First-principles data

Ag3PS4 (Pmn21), Cr substituting for Ag (site 1 of 2), 1 in 12 | SCAN+rVV10 | theoretical max. energy gap near E_F 0.614 eV | theoretical HOMO-LUMO gap 0.614 eV; vs experimental value: undoped Ag3PS4 (Pmn21): band gap = 2.43 eV (powder, diffuse reflectance)
GaBP2 (P-4m2) | MGGAC | theoretical max. energy gap near E_F 1.264 eV | theoretical HOMO-LUMO gap 1.264 eV